Calculated properties

According to SOGGA11, a calcium atom occupying a nickel lattice site (Ca_Ni) in Cu3Au-type PtNi3 (sublattice concentration 1/24) has a density of states within about 0.4 eV of the Fermi level of 1.566 states/eV per atom, a spin polarisation near the Fermi level of -45.53 % and a largest spin moment on one atom of 0.761 μB.
According to DFT (LDA), the (100) surface of NiAgCu2 (I4/mmm) (3.7 Å thick) has a computed band gap of 0.00 eV.
According to DFT (LDA), a tantalum atom occupying a bismuth lattice site (Ta_Bi) in tetradymite-type Bi2Se2Te (sublattice concentration 1/14) (remark: doubtful: it includes the strain energy of another functional's geometry) has a substitution energy of 0.88 eV.
At the DFT-PBEsol level, a germanium atom occupying an aluminum lattice site (Ge_Al) (site 1 of 2) in In2GaAl3Sb6 (P1) (sublattice concentration 1/9) (remark: doubtful) shows a substitution energy of 0.95 eV.
According to r²SCAN+rVV10, an antimony atom occupying a phosphorus lattice site (Sb_P) (site 3 of 4) in In4Al3P4As3 (Cm) (sublattice concentration 1/12) has a substitution energy of 1.01 eV.
At the HSE12s level, the (11-20) surface of LaFe2Si (R3m) (3.9 Å thick) shows a net magnetic moment of 1.27 μB/atom.
At the EAM (force field) level, PdPt4Ag3 (Amm2) shows a shear modulus (Hill average) of 52.06 GPa, a Young's modulus (Hill average) of 142.6 GPa, a highest zone-centre vibration of the computed cell of 197.9 cm⁻¹, an energy of mixing from Pt5Ag3 and Pd5Ag3 in the Amm2 structure of -13.69 meV/atom, a Poisson's ratio (Hill average) of 0.370 and a longitudinal speed of sound in a polycrystal of 3.912 km/s.
At the TASK level, a nanosheet of MoTe2 (molybdenum ditelluride) (P-6m2) (2-layer) shows an ionization energy of 4.80 eV. When MoTe2 (P63/mmc) is measured, the ionisation energy is 4.9 eV ((0001) face, photoemission).
At the hybrid DFT (HSE06) level, PdCoIn4 (P4/mmm) shows a bulk modulus of 92 GPa.
At the r²SCAN0 level, PbS (lead sulfide) (P63/mmc) shows a volume of 26.7 Å³/atom. As measured, PbS (Fm-3m) has a volume of 25.86 Å³/atom (120 K, diffraction).
At the DFT (r2SCAN) level, PtAg3 (Pm-3m) shows a volume of 16.7 Å³/atom.
According to SevenNet-l3i5 (machine-learned potential), neutral nitrogen at an interstitial site (N_i) in Sc4ZrCu (P4/mmm) (24-atom supercell, referenced to the pure elements) has a formation energy of -3.81 eV.
According to SG4, the (100) surface of RuNbO4 (P-421m) (7.2 Å thick) has a computed band gap of 0.00 eV.
According to MACE-MPA-0 (machine-learned potential), Mo3Ir2Ni (Amm2) has a volume of 14.3 Å³/atom.
At the vdW-DF2 level, Cl substituting for O (site 4 of 4) in UCu2P2O10 (C2/m) (1 in 20) (remark: doubtful) shows a net spin moment of the cell of 0.046 μB and a largest spin moment on one atom of 0.542 μB.
At the SG4 level, Hf2Te3 (P21/m) (remark: doubtful) shows a density of states within about 0.2 eV of the Fermi level of 0.358 states/eV per atom.